DFT results

## ordered Mg0.75Zn0.25S (space group P3m1, trigonal)
DFT (LDA) results
volumetric mass density: 2.622 g/cm³
⟨d_NN⟩: 2.374 angstrom
lattice parameter a: 3.904 angstrom
lattice constant c: 12.78 angstrom
S-site bond length averaged over the 4 nearest neighbours: 2.393 angstrom

## ReCrS4 (space group P-6m2)
rVV10 results
volumetric mass density: 5.882 g/cm³
⟨d_NN⟩: 2.377 angstrom
lattice parameter a: 3.126 angstrom
lattice constant c: 12.23 angstrom
Re-site bond length averaged over the 6 nearest neighbours: 2.430 angstrom

## KP2 (space group Fd-3m, cubic)
DFT (r2SCAN) results
volumetric mass density: 2.777 g/cm³
⟨d_NN⟩: 2.934 angstrom
lattice parameter a: 7.848 angstrom
P-site bond length averaged over the 6 nearest neighbours: 2.775 angstrom

## wurtzite InSb (space group P63mc, hexagonal)
DFT (PBE) results
volumetric mass density: 5.377 g/cm³
⟨d_NN⟩: 2.871 angstrom
lattice parameter a: 4.681 angstrom
lattice constant c: 7.699 angstrom
In-site bond length averaged over the 4 nearest neighbours: 2.873 angstrom
measured: InSb (F-43m): density = 5.78 g/cm³ (300 K); InSb (P63mc): a = 4.571, c = 7.522 Å (nanostructure, X-ray diffraction)